r2SCAN+rVV10 predicts that orthorhombic Ba2CuPdO4 in #51 has a magnetic moment of 0.00 μB/atom.

r²SCAN gives cubic RbCaCl3 in #221 a shear modulus of 15 GPa and a Young's modulus of 37 GPa.

r²SCAN predicts that CoMnO2(OH)2 in Pm has a largest atomic moment of 2.53 μB, a magnetisation of 0.00 T and a lead of parallel spins over the best other order of -88 meV per magnetic atom.

r²SCAN gives orthorhombic ordered Cs0.25K0.75Au in #25 (no spin) a volume of 34.5 Å³/atom.

r2SCAN linear response predicts that tetragonal HgZnCrCl4 in #82 (transition: Néel) has a Curie-Weiss temperature by linear response of -267 K.

optB86b-vdW gives marcasite-type RuSb2 a volume of 21.5 Å³/atom. As measured, it has a volume of 21.05 Å³/atom (diffraction).

r²SCAN predicts that Ga4P5H3 in P1 has a formation energy of -0.31 eV/atom.

HSE06 predicts that orthorhombic YCuGeS3 in #63 has a magnetic moment of 0.00 μB/atom.

GGA-PBE predicts that rhombohedral SrSi(BO3)2 in #148 has a computed least direct gap of 5.75 eV.

r2SCAN+rVV10 gives monoclinic Na2Tl10O5I2 in #12 a volume of 25.8 Å³/atom.

GGA-PBE predicts that hexagonal CrN in #187 has a density of 6.81 g/cm³, an energy above competing phases of 8 meV/atom, a cohesive energy of 5.21 eV/atom and a states at Fermi level of 0.74 per eV per atom. As measured, CrN (NaCl type, Fm-3m) has a cohesive energy of 5.14 eV per atom. As measured, CrN (fcc, Fm-3m) has a density of 6.12 g/cm³.

r²SCAN gives hexagonal ZrNi3Be2 in #191 a mismatch between the filled Ni d states and palladium's of 0.49 eV.

r²SCAN gives rhombohedral Yb2LuNbO6 in #146 a formation energy of -3.38 eV/atom.

r2SCAN+U+rVV10 predicts that NiScO3 in R3 has a density of 4.97 g/cm³.

r²SCAN gives YPtSn in P-62m a density of 10.30 g/cm³, a cohesive energy of 5.54 eV/atom and a states at Fermi level of 0.30 per eV per atom.

HSE06 predicts that triclinic Cs3V2O3(O2)F5 in #2 has a computed band gap of 3.84 eV.